At the GLLB-SC level, AlInSe2 (space group Cm, No. 8) (under uniaxial strain of +2% in the [100] direction) shows a directionally averaged hole effective mass (harmonic mean) of 0.356 m0.

According to AM05, Al3Sc2YN6 (space group Cm, No. 8) (remark: doubtful) has a directionally averaged hole effective mass (harmonic mean) of 2.721 m0.

According to LDA, Pb3SnBr8 (space group P-6m2, No. 187) has a directionally averaged hole effective mass (harmonic mean) of 1.532 m0.

According to GGA-PBE, Ge3Si3N8 (space group C2) (-1% biaxial strain in the (010) plane) (remark: doubtful) has a directionally averaged hole effective mass (harmonic mean) of 1.401 m0.

According to SCAN, In2ZnSe4 (space group Aem2, No. 39) (+2.4% (001) biaxial strain) has a directionally averaged hole effective mass (harmonic mean) of 0.357 m0.

According to LDA, Zr2SrBaO6 (space group P4/mmm, No. 123) ((001) biaxial strain, ε∥ = -4.5%, ε⊥ = 0) (remark: doubtful) has a directionally averaged hole effective mass (harmonic mean) of 0.587 m0.

According to GGA-PBEsol, Sn2ZrHfO8 (space group P-4m2, No. 115) (remark: doubtful) has a directionally averaged hole effective mass (harmonic mean) of 2.040 m0.

According to GGA-PBEsol, insoluble anhydrite (CaSO4) (under uniaxial strain of +1.6% in the [100] direction) (remark: doubtful) has a directionally averaged hole effective mass (harmonic mean) of 4.117 m0.

At the PBE+D3(BJ) level, ScSbSe2Te (space group R3m, No. 160) shows a directionally averaged hole effective mass (harmonic mean) of 0.786 m0, an isotropic shear modulus μ (Hill approximation) of 22.35 GPa, a polycrystalline Young's modulus (Hill) of 55.95 GPa, an elastic modulus C11 of 82.71 GPa and an elastic modulus C12 of 26.92 GPa.

According to mBJ, Pb2BiNbO6 (space group Amm2) has a directionally averaged hole effective mass (harmonic mean) of 0.730 m0.

According to GGA-PBEsol, GaAl5N6 (space group P31m, No. 157) has a directionally averaged hole effective mass (harmonic mean) of 0.623 m0.

At the optB88-vdW level, CdZnNb2S7 (space group C2) (+1.5% biaxial strain in the (001) plane, other dimensions held) shows a directionally averaged hole effective mass (harmonic mean) of 0.580 m0.

At the GGA-PBE level, ZnBaPF (space group P4/nmm, No. 129) shows a directionally averaged hole effective mass (harmonic mean) of 0.484 m0.

According to r²SCAN, SnAgNaBaSe4 (space group C2, No. 5) (P = 2 GPa) has a directionally averaged hole effective mass (harmonic mean) of 0.825 m0.

According to r²SCAN, Zn2SeTe (space group P3m1, No. 156) ([0001] axis strained by -3.6%, remaining dimensions unchanged) has a directionally averaged hole effective mass (harmonic mean) of 0.322 m0, a strain energy Es of 12.54 meV/atom and a uniaxial stress σ (positive in tension) of -4.356 GPa.

According to GGA-PBE, BaCO3 (space group Pnma) has a directionally averaged hole effective mass (harmonic mean) of 2.306 m0.

According to TPSS, GaAlAs2 (space group Cm) (-1.6% uniaxial strain along [100]) has a directionally averaged hole effective mass (harmonic mean) of 0.183 m0.

According to r2SCAN+D3(BJ), Sn2S3Se (space group Cm) has a directionally averaged hole effective mass (harmonic mean) of 0.832 m0.

According to LDA, rutile TiO2 (shear strain of +1.5% between the [100] and [001] directions) has a directionally averaged hole effective mass (harmonic mean) of 2.724 m0, a strain energy Es of 0.901 meV/atom and a shear stress of 1.907 GPa. In the lab, unstrained TiO2 (anatase, I41/amd) shows a hole mass of 0.8 m_e.

At the PBE+D3(BJ) level, 3R-WS2 (space group R3m) (-0.75% biaxial strain in the (0001) plane) shows a directionally averaged hole effective mass (harmonic mean) of 0.655 m0, a strain energy Es of 1.968 meV/atom and an average in-plane normal stress (+ tensile, − compressive) of -2.330 GPa. Measurements on WS2 (single layer, P63/mmc) find a hole mass of 0.4 m_e (monolayer, film, 110 K, ARPES).

According to GFN1-xTB (tight binding), Ti3ZrO8 (space group P2/m, No. 10) ((100) biaxial strain, ε∥ = +3%, ε⊥ = 0) has a directionally averaged hole effective mass (harmonic mean) of 0.951 m0, a strain energy Es of 18.00 meV/atom and an average in-plane normal stress (+ tensile, − compressive) of 9.061 GPa.

According to GGA-PBEsol, ScNaTe2 (space group I4/mcm, No. 140) (with the lattice vectors of NaAlTe2) has a directionally averaged hole effective mass (harmonic mean) of 0.526 m0.

According to GGA-PBE, HgZn3S3Se (space group Pm, No. 6) has a directionally averaged hole effective mass (harmonic mean) of 0.297 m0.

According to optB88-vdW, Hf3SSe5 (space group R3, No. 146) ((0001) biaxial strain, ε∥ = +1%, ε⊥ = 0) has a directionally averaged hole effective mass (harmonic mean) of 0.624 m0, a strain energy Es of 2.283 meV/atom and an average in-plane normal stress (+ tensile, − compressive) of 1.421 GPa.

At the r²SCAN level, In2Si2O7 (space group Fd-3m) shows a directionally averaged hole effective mass (harmonic mean) of 1.631 m0.

According to LDA, TiZrPb2O6 (space group Pmm2, No. 25) has a directionally averaged hole effective mass (harmonic mean) of 0.533 m0.

According to optB88-vdW, Ge2SiN4 (space group Cc, No. 9) (shear strain of +1.12% between the [010] and [001] directions) (remark: doubtful) has a directionally averaged hole effective mass (harmonic mean) of 1.340 m0.

At the GGA-PBEsol level, Mg2SrAs2 (space group P-3m1, No. 164) shows a directionally averaged hole effective mass (harmonic mean) of 0.237 m0.

According to GGA-PBE, Ta2YLaO8 (space group P2, No. 3) has a directionally averaged hole effective mass (harmonic mean) of 2.286 m0.

At the GGA-PBE level, ilmenite-type NiMnO3 (space group R-3, No. 148) (under uniaxial strain of +3% in the [1-100] direction) (remark: not the ground state; doubtful: the gap is so narrow that the bands may be inverted) shows a directionally averaged hole effective mass (harmonic mean) of 1.715 m0.

At the r²SCAN level, HgNa2I4 (space group I-4, No. 82) (+2% (001) biaxial strain) shows a directionally averaged hole effective mass (harmonic mean) of 1.029 m0.

According to r²SCAN, GaInP2 (space group P3m1, No. 156) has a directionally averaged hole effective mass (harmonic mean) of 0.226 m0.